Compound & Space group & Case & experiment & Method & Remark & Result \\
\hline
AlBr$_{3}$ & C2/m & atomically thin sheet, 2L & - & PBE+D4 & - & conduction band minimum below the vacuum level 3.1 eV \\
TaVC$_{2}$ & P4/mmm & neutral Ta vacancy defect, supercell size: 32 atoms & - & r²SCAN & - & mean radial displacement of the defect's first coordination shell (positive outward) -0.021 angstrom; largest host-atom relaxation distance 0.139 angstrom \\
WSSe & Imm2 & - & - & rev-vdW-DF2 & - & atomic volume 20 Å³/atom \\
MgTaNbO$_{6}$ & P$\bar{4}$2$_{1}$m & (100) surface plane, 4.7 Å thick & - & r²SCAN & - & surface energy 1.1 J m⁻² \\
InGaSbAs & P3m1 & (11-20) surface, 4.4 Å film & - & GGA-PBE & - & surface energy 0.3 J m⁻² \\
Sb$_{4}$SeS$_{3}$Te$_{2}$ & Pm & - & - & DFT-LDA & - & heat of formation -0.3 eV per atom \\
LiCd & Fd$\bar{3}$m & (110) surface plane, 9.2 Å thick & - & PET-OMAD-S (machine-learned potential) & - & surface energy 0.7 J m⁻² \\
Cs2SrV4O12 & P4/mmm & - & - & HSE03 & - & calculated largest eigenvalue gap in the neighborhood of the Fermi level 3.823 eV; calculated HOMO-LUMO energy gap ΔE$_{HL}$ 3.823 eV \\
MgCdGa$_{4}$O$_{8}$ & R3m & - & - & GGA-PBEsol & - & heat of formation -1.9 eV per atom \\
GaAlO3 & Cc & (010) surface, 5.6 Å film & GaAlO3 (alloy, R-3c): band gap 6.45 eV (film, XPS energy-loss onset) & GGA-PBEsol & - & calculated E$_{g}$^dir 3.174 eV \\
TiMoSi$_{2}$ & Pmn2$_{1}$ & - & - & GGA-PBEsol & - & density of states within about 0.2 eV of the Fermi energy 0.513 states/eV per atom \\
SnGe$_{3}$ & P$\bar{4}$m2 & - & - & GGA-PBEsol & - & atomic volume 26 Å³/atom \\
α-cristobalite SiO2 & P41212 & - & SiO2 (quartz, P3121): band gap 9.0 eV (approximate) & PBE+D3 & - & calculated largest eigenvalue gap in the neighborhood of the Fermi level 6.923 eV; calculated HOMO-LUMO energy gap ΔE$_{HL}$ 6.923 eV \\
CuIn$_{2}$PS$_{2}$ & I$\bar{4}$m2 & (100) surface plane, 4.0 Å thick & - & GGA-PBE & - & ionisation energy 5.0 eV \\
RhPbBi & Ima2 & (010) surface plane, 10.1 Å thick & - & GGA-PBEsol & - & work function φ 4.0 eV \\
Hg$_{2}$PI & R3m & - & - & PBE+D3(BJ) & - & unit-cell parameter a 4.380 angstrom; unit-cell edge length c 23.02 angstrom; density ρ 7.284 g/cc; mean NN distance 2.618 angstrom; mean interlayer distance 7.672 angstrom \\
Sb₂SSeTe & P2₁/m & (010) surface plane, 6.1 Å thin film & - & SevenNet-0 (machine-learned potential) & doubtful: the cell's symmetry or starting geometry may have kept it from a lower structure & surface energy 0.2 J m⁻² \\
TaAl & R$\bar{3}$m & (11$\bar{2}$0) surface plane, 7.3 Å thick & - & GGA-PBE & - & surface energy 1.9 J m⁻² \\
Pb$_{5}$S$_{4}$Te & I4/m & neutral Pb vacancy defect (next to 4 S and 2 Te), 30-atom cell, chemical potentials of the pure elements & - & rVV10 & doubtful: it includes the strain energy of another functional's geometry & energy of formation 1.4 eV \\
TaSnTe$_{2}$Se$_{2}$ & - & atomically thin sheet & - & GGA-PBEsol & doubtful & density of states within about 0.4 eV of the Fermi energy 0.454 states/eV per atom \\
Ca$_{2}$Ti$_{2}$MnO$_{8}$ & C2/m & (110) surface plane, 10.4 Å thick & - & optB88-vdW & - & ionisation energy 5.5 eV \\
PtNiCuZn & Pmm2 & - & - & PET-OMat-S (machine-learned potential) & - & Voigt–Reuss–Hill shear modulus 52.79 GPa; Young's modulus (Voigt–Reuss–Hill average) 143.0 GPa; Poisson's ratio ν$_{H}$ in the Hill approximation 0.355; polycrystalline longitudinal elastic wave velocity v$_{l}$ 4.383 km/s; S-wave velocity of the polycrystalline material 2.080 km/s; Debye temperature (elastic) 296.1 K \\
ScCoRh & Imma & - & - & GGA-PBE & doubtful & unit-cell parameter a 4.817 angstrom; cell parameter along the b axis 5.246 angstrom; unit-cell edge length c 7.125 angstrom \\
PbGeBr2I2 & P2/m & - & - & rVV10 & - & Voigt–Reuss–Hill shear modulus 9.09 GPa; Young's modulus (Voigt–Reuss–Hill average) 23.54 GPa; Poisson's ratio ν$_{H}$ in the Hill approximation 0.296 \\
GaSb & - & - & shear modulus 34.2 GPa (isotropic average of measured elastic constants), Young's modulus 76 GPa (sphalerite), C11 88.3 GPa (zincblende, 300 K), C12 40.4 GPa (ZnS type, single crystal, adiabatic), C44 43.4 GPa, Poisson's ratio 0.31 (zincblende) & DFT-LDA & - & Voigt–Reuss–Hill shear modulus 31.58 GPa; Young's modulus (Voigt–Reuss–Hill average) 79.22 GPa; elastic stiffness c11 83.79 GPa; elastic stiffness c12 38.69 GPa; elastic stiffness c44 39.58 GPa; Poisson's ratio ν$_{H}$ in the Hill approximation 0.254 \\
lautite (CuAsS) & Pnma & (001) surface plane, 8.0 Å thick & - & r²SCAN & - & mean NN distance 2.200 angstrom; geometric slab thickness excluding atomic radii 6.936 angstrom; shortest interatomic contact 2.124 angstrom \\
In6Te3Se2S & - & sheet & - & r²SCAN & doubtful & ionisation energy 5.8 eV \\
Bi$_{3}$SbS$_{3}$Te$_{3}$ & Pm & atomically thin sheet, 2L & - & PBE+D3(BJ) & - & mean NN distance 2.893 angstrom; thickness excluding van der Waals radii 16.93 angstrom; mean interlayer distance 9.757 angstrom \\
BiSbTe$_{3}$ & P2$_{1}$/m & atomically thin sheet, 1 ML & - & HSEsol & - & ionisation energy 5.5 eV \\
V$_{2}$W$_{2}$MoC$_{3}$N$_{2}$ & Cm & - & - & DFT-LDA & - & density of states within about 0.4 eV of the Fermi energy 0.206 states/eV per atom \\
orthorhombic NiGe & Pnma & (100) surface, 10.8 Å film & - & r²SCAN & - & work function φ 4.8 eV \\
CaF2 & Fm-3m & (111) surface, 6.4 Å film & - & GGA-PBE & - & conduction band minimum below the vacuum level 1.5 eV \\